Calculated properties

crystal, symmetry, case, experiment, functional, remark, result
Al4Pt3Co, "R3, No. 146", -, -, DFT-HSE06, -, density of states N(E) averaged over approximately EF ± 0.2 eV 0.434 states/eV per atom
LiNa2N9, "C2/m, No. 12", -, -, DFT-PBEsol, -, heat of formation -0.16 eV/atom
Zn2MnBa2P2O2, "I4/mmm, No. 139", cell parameters taken from Ba2MnZn2As2O2, -, DFT-r2SCAN, -, lowest Γ-point phonon frequency excluding acoustic modes (imaginary reported as negative) 60.19 cm⁻¹
CaMg3, "Pm-3m, No. 221", cell parameters taken from Mg3Y, -, DFT-HSE06, without LO-TO splitting, top zone-centre optical mode 245 cm⁻¹
InScRb2I2Br4, "P-1, No. 2", -, -, r²SCAN+D3(BJ)-ATM+SOC, -, volume per atom 38.4 Å³/atom
Sr3Ra3Te2O4, "P-1, No. 2", -, -, DFT-PBEsol, -, calculated band gap 1.65 eV
orthorhombic tridymite (SiO2), "C2221, No. 20", under an applied pressure of 4.5 GPa, "SiO2 (P42/mnm) at ambient pressure: optical gap = 8.75 eV (single crystal, 290 K, optical absorption threshold)", r²SCAN-L, -, calculated min. direct gap 6.204 eV
Cu2VTeS3, Cm, "+1.5% biaxial strain in the (001) plane, other dimensions held", -, r²SCAN+D3(BJ), without LO-TO splitting, top zone-centre optical mode 471 cm⁻¹
PtLaP, "I41md, No. 109", -, -, DFT-HSE06, -, density of states N(E) averaged over approximately EF ± 0.2 eV 0.291 states/eV per atom
Ta3MoSnP3, Amm2, -, -, DFT-PBEsol, doubtful, intrinsic resistivity at 300 K 100.4 micro-ohm cm
ordered La2S2Te0.5Se0.5, "C2/m, No. 12", -, -, DFT-PBEsol, -, volume per atom 33.5 Å³/atom
GaS, R3m, +1.5% biaxial strain in the (0001) plane, -, DFT (LDA), -, strain energy per atom 3.808 meV per atom; avg. in-plane stress (+ = tension) 2.079 GPa
Au2CdF8, "C2/m, No. 12", -, -, r²SCAN+rVV10+SOC, doubtful, hole conductivity effective mass (directional harmonic mean) 3.776 m₀
AlLa2Y, P4mm, -, -, DFT (LDA), doubtful: it relaxed to a cell whose proportions differ from the given one's by over 8%, density of states N(E) averaged over approximately EF ± 0.2 eV 1.026 states/eV per atom; mean carrier speed at the Fermi energy 2.917 10⁵ m/s
ordered Mg0.5Hg0.25Zn0.25Te, "Pmm2, No. 25", "+1.6% (100) biaxial strain, out-of-plane dimension fixed", -, MN15-L, -, calculated min. direct gap 1.277 eV
Cu4NiCo, "P4/mmm, No. 123", -, -, DFT (LDA), -, density of states N(E) averaged over approximately EF ± 0.2 eV 0.754 states/eV per atom; spin polarisation of the electronic states near the Fermi level -35.36 %; largest single-site spin moment (m_max) 1.563 Bohr magnetons